With r2SCAN meta-GGA, we obtain for the La-Co-Ga compound La3CoGa2 [No. 15] a magnetic moment of 0.00 μB/atom.
With r2SCAN meta-GGA, we obtain for Sr2Al [C2/m] a magnetic moment of 0.00 μB/atom.
With r2SCAN meta-GGA, we obtain for yttrium zinc germanide (Y3ZnGe2) [No. 62] a magnetic moment of 0.00 μB/atom.
With r2SCAN+rVV10, we obtain for potassium oxide (K3O) [No. 148] a magnetic moment of 0.00 μB/atom.
With r2SCAN+rVV10, we obtain for the Sr-Au-Ga compound Sr6Au2Ga [No. 69] a magnetic moment of 0.00 μB/atom.
With r2SCAN+rVV10, we obtain for KRuBr5 [P-1] a magnetic moment of 0.00 μB/atom.
With r2SCAN meta-GGA, we obtain for Hf2CuAu3 [P4mm] a magnetic moment of 0.00 μB/atom.
With r2SCAN+rVV10, we obtain for the Ba-Ca-Zn compound BaCaZn [No. 63] a magnetic moment of 0.00 μB/atom.
Calculations on Cs2RbMnH6 [I4/mmm] with r2SCAN meta-GGA yield a magnetic moment of 0.40 μB/atom.
With r2SCAN+U, we obtain for La3Ni2O6 [I4/mmm] a magnetic moment of 0.00 μB/atom.
With r2SCAN+rVV10, we obtain for barium silver silicide (Ba2AgSi) [No. 160] a magnetic moment of 0.00 μB/atom.
With r2SCAN meta-GGA, we obtain for the Ti-Rh-Au compound Ti5Rh4Au [No. 47] a magnetic moment of 0.00 μB/atom.
With r2SCAN+rVV10, we obtain for lanthanum zinc iodide (La2Zn2I) [No. 166] a magnetic moment of 0.00 μB/atom.
With r2SCAN+rVV10, we obtain for the Ba-Au compound Ba2Au [No. 12] a magnetic moment of 0.00 μB/atom.
Calculations on barium gallium nitride (Ba5Ga2N4) [No. 64] with r2SCAN+rVV10 yield a magnetic moment of 0.00 μB/atom.
With r2SCAN meta-GGA, we obtain for the Ba-Mg-Ir-Al compound BaMg2IrAl [No. 123] a magnetic moment of 0.00 μB/atom.
Calculations on UCs2S2Cl2 [No. 139] with r2SCAN+rVV10 yield a magnetic moment of 0.00 μB/atom.
With r2SCAN meta-GGA, we obtain for cobalt gallium sulfide (Co5GaS8) [No. 216] a magnetic moment of 0.00 μB/atom.
Calculations on Nb2La2Ge2N [No. 139] with r2SCAN meta-GGA yield a magnetic moment of 0.00 μB/atom.
Calculations on barium vanadium sulfide (BaVS3) [No. 9] with r2SCAN meta-GGA yield a magnetic moment of 0.20 μB/atom.
With r2SCAN meta-GGA, we obtain for RbC6O2Br4 [No. 19] a magnetic moment of 0.00 μB/atom.
Calculations on cesium barium plutonium oxide (Cs2BaPu3O12) [No. 2] with r2SCAN meta-GGA yield a magnetic moment of 0.11 μB/atom.
With r2SCAN meta-GGA, we obtain for Pu2CN4 [No. 164] a magnetic moment of 1.14 μB/atom.
With r2SCAN+rVV10, we obtain for Rb2Cu3Br8 [P-1] a magnetic moment of 0.00 μB/atom.
With r2SCAN meta-GGA, we obtain for strontium tin phosphide (Sr4SnP) [No. 123] a magnetic moment of 0.00 μB/atom.
Calculations on Ba8As5 [C2/m] with r2SCAN+rVV10 yield a magnetic moment of 0.00 μB/atom.
With r2SCAN meta-GGA, we obtain for cerium aluminum hydride (CeAlH6) [No. 148] a magnetic moment of 0.12 μB/atom.
Calculations on La6CSb2 [No. 225] with r2SCAN+rVV10 yield a magnetic moment of 0.00 μB/atom.
Calculations on lithium silver neptunium selenide (Li2AgNpSe4) [No. 10] with r2SCAN meta-GGA yield a magnetic moment of 0.00 μB/atom.
Calculations on Ba8SbP4 [No. 216] with r2SCAN+rVV10 yield a magnetic moment of 0.00 μB/atom.
With r2SCAN+rVV10, we obtain for K8I3Br4 [No. 12] a magnetic moment of 0.00 μB/atom.
When Tb (P63/mmc) is measured, the saturation moment per atom is 9.34 μB (low-temperature saturation magnetization). With PBE0, we obtain for hcp Tb (remark: 4f moments left out) a magnetic moment of 0.69 μB/atom.